crystal	symmetry	method	cell volume per atom [Å3/atom]	observed
RbAsO2	Pbcm	r2SCAN	20	volume 19.13 Å³/atom (diffraction)
CsI (cesium iodide)	Fm-3m, No. 225	HSE06	60	CsI (Pm-3m): volume 47.62 Å³/atom (diffraction)
gamma-silver sulfide iodide	-	rev-vdW-DF2	23	volume 23.27 Å³/atom (diffraction)
K3Bi4Se8	R-3m	r2SCAN+rVV10	31	-
NaTcO(AsO4)	Pna21	r2SCAN	14	-
Li2CO3 (lithium carbonate)	Cmc21, No. 36	HSE06	10	Li2CO3 (C2/c): volume 9.73 Å³/atom (diffraction)
BaScO2F	P4/mmm, No. 123	r2SCAN	14	-
GeH3AsO6	Pc, No. 7	r2SCAN+rVV10	8	-